Simulation summary

Q: What does DFT-PBEsol give for In3GaN3As in Cm?
A: The formation energy is 0.05 eV/atom.

Task: estimate the PBE+D3(BJ) result for a sheet of Bi4Sb2Se9 (remark: doubtful: it includes the strain energy of another functional's geometry).
Answer: formation energy -0.28 eV/atom

Q: What does DFT-PBEsol give for Sc5InN6 in C2/m?
A: The formation energy is -1.68 eV/atom.

Q: What does DFT-PBEsol give for MgZnO₂ in R3̄m, no. 166?
A: The formation energy is -2.06 eV/atom.

Task: estimate the PBEsol+D3(BJ) result for SnSiO₄ in Pmn2₁, no. 31 (remark: doubtful: it includes the strain energy of another functional's geometry).
Answer: formation energy -2.20 eV/atom

Q: What does DFT-PBE give for Ba₄ZrTiSn₂O₁₂ in I4/mmm, no. 139 (remark: doubtful: it includes the strain energy of another functional's geometry)?
A: The formation energy is -2.61 eV/atom.

Task: estimate the PET-MAD-S 1.6 (machine-learned potential) result for In3Ga2AlP6 in P3m1.
Answer: formation energy -0.45 eV/atom

Task: estimate the DFT-PBEsol result for MgZn₃O₄ in Pm3̄m, no. 221.
Answer: formation energy -1.72 eV/atom

Task: estimate the PET-OMat-S (machine-learned potential) result for HfNbN₂ in P6̄m2, no. 187.
Answer: formation energy -1.42 eV/atom

Task: estimate the PET-MAD-S 1.6+D3(BJ) (machine-learned potential) result for Al₅PAs₃Sb in R3m, no. 160.
Answer: formation energy -0.51 eV/atom

Q: What does DFT (r2SCAN) give for GaSc2SbSeTe5 in Pm (remark: doubtful: it includes the strain energy of another functional's geometry)?
A: The formation energy is -0.86 eV/atom.

Task: estimate the DFT-PBEsol result for Cs₄Li₂InGaCl₁₂ in I4/mmm, no. 139.
Answer: formation energy -1.64 eV/atom

Task: estimate the rev-vdW-DF2 result for NbSnS₄ in P2/m, no. 10.
Answer: formation energy -0.76 eV/atom

Q: What does PET-MAD-S 1.6 (machine-learned potential) give for Al₆P₃Sb₂As in C2, no. 5?
A: The formation energy is -0.49 eV/atom.

Q: What does SevenNet-l3i5+D3(BJ) (machine-learned potential) give for antimony selenide in Pnma, no. 62?
A: The formation energy is -0.28 eV/atom.
In experiments on Sb2Se3 (Pnma), the formation enthalpy is -0.2651 eV/atom (powder, 298.15 K, direct-synthesis block calorimetry).

Task: estimate the DFT-PBE result for argutite (germanium dioxide).
Answer: formation energy -1.59 eV/atom
As measured, it has a formation enthalpy of -580.2 kJ/mol, or -2.0045 eV/atom (crII, 298.15 K).

Task: estimate the PET-MAD-S 1.6 (machine-learned potential) result for alpha-zinc diphosphide.
Answer: formation energy -0.34 eV/atom
Measurements on it find a formation enthalpy of -101.7 kJ/mol (tetragonal, 298 K).

Q: What does PET-MAD-S 1.6 (machine-learned potential) give for Sn₂Si₃Ge₅ in C2, no. 5?
A: The formation energy is 0.04 eV/atom.

Task: estimate the DFT (LDA) result for Hf₂TaS₅Se in Cm, no. 8 (remark: doubtful: it includes the strain energy of another functional's geometry).
Answer: formation energy -1.45 eV/atom

Q: What does PBE+D3(BJ) give for TaMo₂ReS₄Te₄ in Pm, no. 6?
A: The formation energy is -0.58 eV/atom.

Task: estimate the MACE-MPA-0 (machine-learned potential) result for Al2NP in R-3m.
Answer: formation energy -0.51 eV/atom

Q: What does PET-MAD-S 1.6 (machine-learned potential) give for PbCd2S3 in Imm2?
A: The formation energy is -0.69 eV/atom.

Q: What does rVV10 give for SiGe in Iba2, no. 45 (remark: doubtful: it includes the strain energy of another functional's geometry)?
A: The formation energy is 0.20 eV/atom.

Task: estimate the optB86b-vdW result for Ag₂CuSn in P2₁/m, no. 11 (remark: doubtful: it includes the strain energy of another functional's geometry).
Answer: formation energy 0.01 eV/atom